Computed values

Calculations on tetragonal Li5BaAu (P4/mmm) with r2SCAN+rVV10 yield a volume of 23.5 Å³ per atom. With r2SCAN+rVV10, we obtain for trigonal PbZnTe2 (P3m1) a volume of 32.0 Å³ per atom. Calculations on Na3Al(PO4)2 (P-4c2) with r2SCAN+rVV10 yield a volume of 13.8 Å³ per atom. In the lab, Rb2S3 (Cmc21) shows a volume of 30.28 Å³/atom (diffraction). Calculations on orthorhombic Rb2S3 (Cmc21) with r2SCAN+rVV10 yield a volume of 29.5 Å³ per atom. With r2SCAN, we obtain for TbZnSbO (P4/nmm) a volume of 19.6 Å³ per atom. Calculations on rhombohedral MgIBr (R3m) with rev-vdW-DF2 yield a volume of 30.6 Å³ per atom. Experimentally, PbS (Fm-3m) has a volume of 25.91 Å³/atom (150 K, diffraction). With HSE06, we obtain for hexagonal PbS (P63/mmc) a volume of 26.9 Å³ per atom. Calculations on half-Heusler LiMgBi (F-43m) with r2SCAN+rVV10 yield a volume of 25.5 Å³ per atom.